Within PBE+U, orthorhombic CrVZnO4 in Imma is found to have an atomic volume of 11.1 A^3/atom. monoclinic Co2IrRu in C2/m (+1.6% strain along [010], no Poisson relaxation) was studied in PBE, where its average nearest-neighbor distance equals 2.583 Å, its d_min(Co–first shell) equals 2.578 Å and its longest center-to-vertex distance in the Co coordination polyhedron equals 2.687 Å. Within revPBE, cubic InPd3 in Pm-3m is found to have an E_form of -0.42 eV/atom. As measured, InPd3 (I4/mmm) has a formation enthalpy of -0.5509 eV/atom (powder, 320 K, liquid-tin solution calorimetry). orthorhombic FeCaOS in Cmc21 (P = 4 GPa) was studied in PBE, where its a equals 3.699 Å, its lattice constant b equals 6.420 Å, its cell length c equals 10.80 Å, its ρ equals 3.730 g/cc, its average nearest-neighbor distance equals 2.054 Å and its d_min(S–first shell) equals 2.233 Å.